Co2Pt3Cu7 [Cmmm, #65]; PBEsol+DMFT; theoretical band-gap energy 0.00 eV
cassiterite (SnO2); HSEsol; theoretical band-gap energy 2.83 eV [experiment: band gap 3.59 eV]
Cu5P2 [Ibam], (110) surface, 10.2 Å film; vdW-DF3-opt1; theoretical band-gap energy 0.00 eV
TiV2Si6 [C222]; r²SCAN; theoretical band-gap energy 0.00 eV
Pt3In [P6_3/mmc, #194]; OFR2; theoretical band-gap energy 0.00 eV [experiment: Pt3In (Cu3Au type, Pm-3m): band gap 0 eV (a metal, no gap)]
Pt3Cu4 (11-20) [R3m, #160], t_film = 6.7 Å; r²SCAN; theoretical band-gap energy 0.00 eV
Ti2Al3 [Fmmm]; MVS; theoretical band-gap energy 0.00 eV
Au2Cu3InSn6 [P-3m1], (10-10) surface, 3.7 Å film; PBEsol; theoretical band-gap energy 0.00 eV
SrOs2O6 [P-31m]; r²SCAN+D3(BJ)-ATM; theoretical band-gap energy 0.00 eV
FeGaGe (010) [Fddd, #70], t_film = 8.5 Å; HSE12s; theoretical band-gap energy 0.00 eV
Pt2NiCu3 (110) [C2/m, #12], t_film = 10.1 Å; HSE06; theoretical band-gap energy 0.00 eV
WTiSiC3 (11-20) [P3m1, #156], t_film = 4.7 Å; r²SCAN; theoretical band-gap energy 0.16 eV
Sc5Rh6Ga (001) [Immm, #71], t_film = 20.0 Å; HSE06; theoretical band-gap energy 0.00 eV
Ti2RuNiSb2 (110) [I-42d, #122], t_film = 10.6 Å; HSE06; theoretical band-gap energy 0.64 eV
AgSbOS [P4/nmm, #129]; vdW-DF2; theoretical band-gap energy 0.31 eV
HfNbTi3C5 (110) [I4mm, #107], t_film = 4.4 Å; r²SCAN; theoretical band-gap energy 0.00 eV